orthorhombic MgLa₂ (Cmcm) (-1% biaxial strain in the (001) plane) was studied in SevenNet-l3i5 (machine-learned potential) (remark: without LO-TO splitting), where its highest zone-center phonon equals 180 cm-1. ThCr2Si2-type SrCo₂Si₂ (-1% biaxial strain in the (001) plane) was studied in GGA-PBEsol (remark: without LO-TO splitting), where its highest zone-center phonon equals 408 cm-1. rhombohedral CsK₂Ag₃Sb₂ (R3̄m) was studied in GGA-PBEsol (remark: without LO-TO splitting), where its highest zone-center phonon equals 206 cm-1. Within GGA-PBEsol, rock-salt ScSe (+2% biaxial strain in the (001) plane, other dimensions held) (remark: without LO-TO splitting) is found to have a highest zone-center phonon of 249 cm-1. monoclinic Na₂NiZnO₄ (P2/m) (-1.2% uniaxial strain along [100]) was studied in HSE06 (remark: without LO-TO splitting), where its highest zone-center phonon equals 596 cm-1. tetragonal Ca₄BiTe₂Br (I4/mmm) was studied in HSE06 (remark: without LO-TO splitting), where its highest zone-center phonon equals 180 cm-1. SrO4I2 (Ccce) was studied in r2SCAN+D3(BJ) (remark: without LO-TO splitting), where its highest zone-center phonon equals 738 cm-1. Within MACE-MPA-0 (machine-learned potential), tetragonal Ti₄Fe (I4/m) (-0.8% biaxial strain in the (001) plane) (remark: without LO-TO splitting) is found to have a highest zone-center phonon of 228 cm-1. Within GGA-PBEsol, monoclinic Tl₂ZrBr₆ (C2/m) (remark: without LO-TO splitting) is found to have a highest zone-center phonon of 221 cm-1. Within SevenNet-0 (machine-learned potential), orthorhombic Ta₂O₅ (Cmmm) (at 9 GPa) (remark: without LO-TO splitting) is found to have a highest zone-center phonon of 880 cm-1. hexagonal TiS (P6₃/mmc) (-2.4% biaxial strain in the (10-10) plane) was studied in HSE06 (remark: without LO-TO splitting), where its highest zone-center phonon equals 380 cm-1. Within GGA-PBEsol, LiPtGa (P63/mmc) (remark: without LO-TO splitting) is found to have a highest zone-center phonon of 456 cm-1. Within r²SCAN, cubic TiFeCuIn (F4̄3m) (remark: not the ground state; doubtful; without LO-TO splitting) is found to have a highest zone-center phonon of 238 cm-1. Within r2SCAN+D3(BJ), trigonal VSTe (P3m1) (remark: without LO-TO splitting) is found to have a highest zone-center phonon of 328 cm-1. Within rev-vdW-DF2, cubic ScPtPdIn (F4̄3m) (remark: without LO-TO splitting) is found to have a highest zone-center phonon of 211 cm-1. Within GFN1-xTB (tight binding), Ga4P2AsSb (P3m1) (+2% uniaxial strain along [1-100], other dimensions held) (remark: without LO-TO splitting) is found to have a highest zone-center phonon of 325 cm-1. monoclinic Au₂Ge₂BiSb (Pm) (+0.5% uniaxial strain along [001]) was studied in GGA-PBEsol (remark: without LO-TO splitting), where its highest zone-center phonon equals 158 cm-1. Within vdW-DF2, TiPd2 (I4/mmm) (+2% uniaxial strain along [100]) (remark: without LO-TO splitting) is found to have a highest zone-center phonon of 189 cm-1. Within r2SCAN+D3(BJ), SO2 (P212121) (remark: without LO-TO splitting) is found to have a highest zone-center phonon of 1335 cm-1. Experiment gives SO2 (Aea2) a highest zone-centre phonon of 1322 cm⁻¹ (infrared absorption). cubic NbMnRuIr (F4̄3m) (+1% biaxial strain in the (111) plane) was studied in PET-OMat-S (machine-learned potential) (remark: without LO-TO splitting), where its highest zone-center phonon equals 218 cm-1. tetragonal PtS (P4₂/mmc) (-1% uniaxial strain along [100]) was studied in GFN1-xTB (tight binding) (remark: without LO-TO splitting), where its highest zone-center phonon equals 370 cm-1. S (Cmme) (at 2 GPa) was studied in HSE06+D3 (remark: without LO-TO splitting), where its highest zone-center phonon equals 780 cm-1. Measurements on S (Fddd) at ambient pressure find a highest zone-centre phonon of 476.8 cm⁻¹ (vibrational spectroscopy below 20 K). Within r²SCAN, trigonal GaAl₂NP₂ (P3m1) (remark: without LO-TO splitting) is found to have a highest zone-center phonon of 598 cm-1. Within PET-OMat-S (machine-learned potential), tetragonal CrMn₂Ni (P4/mmm) (+0.75% uniaxial strain along [100]) (remark: without LO-TO splitting) is found to have a highest zone-center phonon of 257 cm-1.